intermetallic Zn4Ga5Al2 [#71] by r2SCAN meta-GGA -> volume 16.8 Å3/atom
rubidium sodium beryllium oxide RbNa5Be8O11 [#2] by r2SCAN meta-GGA -> volume 10.7 Å3/atom [measured: volume = 10.89 Å³/atom (diffraction)]